formula  symmetry  system  observed  theory  remark  V/N [A^3/atom]
α-AgGaO2  -  -1% uniaxial strain along [11-20]  unstrained AgGaO2 (Pna21): volume = 13.59 Å³/atom (293 K, diffraction)  PBEsol  -  12
Pb2Sb2O4BrCl  Amm2  +0.8% uniaxial strain along [001]  -  CHGNet 0.3.0 (machine-learned potential)  doubtful: it relaxed to a cell whose proportions differ from the given one's by over 8%  21
CsNa2LaCl6  R3, #146  -  -  r2SCAN  -  31
Bi2Se2ICl  Cm  -  -  rVV10  -  33
MgCdSSe  P3m1, #156  -  -  WC  -  25
Cu2HgSiSeS3  Cm  -  -  GAM  -  22
NiPt2Au9  C2/m, #12  +3% biaxial strain in the (001) plane  -  HSE06  -  17
Li2CdSiSe4  I-4  -2.4% uniaxial strain along [100]  -  PET-OMat-S (machine-learned potential)  -  25
Pt2CuGa2  P-3m1, #164  -  -  HSE06  -  16
Pd3SeS5  P3m1, #156  -  -  r²SCAN+D3(BJ)  -  18
In6WO12  R-3  +1.5% biaxial strain in the (0001) plane  unstrained In6WO12 (R-3): volume = 12.19 Å³/atom (diffraction)  PET-OMAD-S+D3(BJ) (machine-learned potential)  -  12
Sn2SiGe2  R3m  at 6 GPa  -  HSE06  -  25
Pb7S5Se2  R-3m, #166  -  -  r2SCAN  -  27
InAgCu2Sn8  I4/mmm, #139  -  -  r²SCAN+rVV10  -  25
stannite Cu2CdSiTe4  I-42m  -  -  PBEsol  -  27
Mg4ZnSe2Te3  R3m, #160  -  -  HSE06  -  30
InCu4Sn  F-43m, #216  -  -  HSEsol  -  15
Be2Si  Fm-3m  -  -  r²SCAN+D3(BJ)  -  12
Mg4SnSe2Te3  R3m, #160  -  -  PET-OMAD-S (machine-learned potential)  -  24
TaNb2Au6Al3  Cmmm  -  -  PET-OMAD-S (machine-learned potential)  -  16
GaAl4N5  I4/m  at 16 GPa  -  PET-OMat-S+D3(BJ) (machine-learned potential)  -  8
ScGa2AlN4  Cmmm, #65  +3% biaxial strain in the (010) plane  -  TPSS  -  10
monoclinic Cu2GeS3  -  -0.75% biaxial strain in the (001) plane  -  r2SCAN  -  18
Cu3AlGa2S6  C2/m, #12  -  -  PET-OMAD-S (machine-learned potential)  -  19